Calculated properties

When Cu3Au-type HfRh3 (-1.2% biaxial strain in the (001) plane) is calculated with r²SCAN, the average volume per atom is 14.8 A^3/atom. Measurements on unstrained HfRh3 (Pm-3m) find a volume of 14.96 Å³/atom (diffraction).
We ran GGA-PBEsol on CsRbGe2Cl6 (Pm, no. 6) (+0.8% uniaxial strain along [100]) (remark: doubtful) and found that its directionally averaged hole effective mass (harmonic mean) is 2.215 m0.
When BaTiO3 (R-3, no. 148) is calculated with TASK, the calculated lowest direct band-gap energy E_dir is 4.346 eV. In the lab, BaTiO3 (P4mm) shows a smallest direct gap of 3.05 eV (298 K, optical absorption).
When MnFe3Co4 (Cm) (+2.4% biaxial strain in the (001) plane) is calculated with GGA-PBEsol, the net magnetic moment μ is 2.15 μ_B/atom.
When VF2 (P42/mnm) is calculated with PW91, the minimum optical phonon frequency ω_min at the Γ point (imaginary modes negative) is 14.59 cm-1.
We ran GGA-PBEsol on TaTi3Si3Ge (Pmm2, no. 25) (+2.4% biaxial strain in the (001) plane) and found that its longest Si bond length in the first coordination shell is 2.964 angstrom and its strain along the (001) plane normal is -2.418 %.
We ran PET-OMat-S (machine-learned potential) on CsCl-type AgLi (Pm-3m, no. 221) and found that its Hill-averaged shear modulus G_H is 11.90 GPa, its Hill Young's modulus E_H is 32.44 GPa, its elastic stiffness constant C11 is 43.28 GPa, its elastic stiffness constant C12 is 37.59 GPa, its elastic stiffness constant C44 is 27.51 GPa and its Poisson's ratio (Hill) is 0.363.
When beta-GaTe is calculated with rev-vdW-DF2, the heat of formation is -0.32 eV atom⁻¹. When GaTe (C2/m) is measured, the formation enthalpy is -78.8 kJ/mol (298 K, calorimetry).
We ran GGA-PBEsol on WMo2Si6 (C222, no. 21) (-1% uniaxial strain along [100]) and found that its a-axis length is 4.532 angstrom, its lattice parameter b is 7.931 angstrom, its length of lattice vector c is 6.596 angstrom, its crystal density is 7.625 g/cm³, its mean NN distance is 2.556 angstrom and its d_min(Si–first shell) is 2.548 angstrom.
We ran GGA-PBEsol on InGaPSb (P3m1, no. 156) (at 6 GPa) and found that its a-axis length is 4.100 angstrom, its length of lattice vector c is 6.772 angstrom, its crystal density is 5.681 g/cm³, its mean NN distance is 2.415 angstrom, its d_min(In–first shell) is 2.499 angstrom and its longest In bond length in the first coordination shell is 2.730 angstrom.
When BaK2S2 (P-3m1, no. 164) is calculated with GGA-PBE, the average volume per atom is 33.4 A^3/atom.
We ran GGA-PBE on a sheet of WMoS4 (+0.75% biaxial strain in its plane) and found that its electron affinity χ is 4.21 eV.
We ran GGA-PBEsol on ScGaSb2 (P3m1, no. 156) and found that its electron effective mass m* is 0.65 m0.
We ran rigid-ion Morse (force field) on Mg4Zn3O7 (R3m, no. 160) (at 4 GPa) and found that its average volume per atom is 9.1 A^3/atom.
When SiSn (Fmmm) (-2.4% biaxial strain in the (010) plane) is calculated with PET-OMat-S (machine-learned potential) (remark: without LO-TO splitting), the highest-frequency Γ mode without LO–TO splitting is 432 cm-1.
When Y2MgSe4 (Fd-3m) is calculated with MACE-MPA-0 (machine-learned potential), the minimum optical phonon frequency ω_min at the Γ point (imaginary modes negative) is 49.48 cm-1.